Crystal	Symmetry	Case	Theory	Remark	Calculated smallest direct gap [eV]	experiment
AlGaScN<sub>3</sub>	P3m1, no. 156	(11-20) surface plane, 6.4 Å film	HSE03	-	2.834	-
orthorhombic tridymite (SiO<sub>2</sub>)	C222<sub>1</sub>, no. 20	(110) surface plane, 4.4 Å film	HSE06@PBE	-	7.369	bulk SiO2 (P42/mnm): optical gap = 8.75 eV (single crystal, 290 K, optical absorption threshold)
Al2CO	P-6m2	-	HSE06@PBE	-	3.108	-
CdCl<sub>2</sub>	R-3m, no. 166	2D sheet, 2 layers	r2SCAN+D3(BJ)	-	4.456	bulk CdCl2 (R-3m): band gap = 6.4 eV (single crystal, near-normal-incidence reflectance)
RbC2N3	Pbcm	(100) surface, 8.6 Å film	HSE06@PBE	-	5.661	-
WSTe	P6<sub>3</sub>mc, no. 186	2D sheet, 2 layers	WC	doubtful: the gap is so narrow that the bands may be crossed or inverted	0.590	-
Rb<sub>2</sub>Se<sub>3</sub>	Cmc2<sub>1</sub>, no. 36	(110) surface plane, 18.7 Å film	PBEsol	-	0.794	-
alpha-Sn	Fd-3m	(110) surface, 9.4 Å film, hydrogen-capped	r2SCAN+rVV10	-	0.619	bulk Sn (α (gray tin), Fd-3m): band gap = 0.0 eV (zero-gap)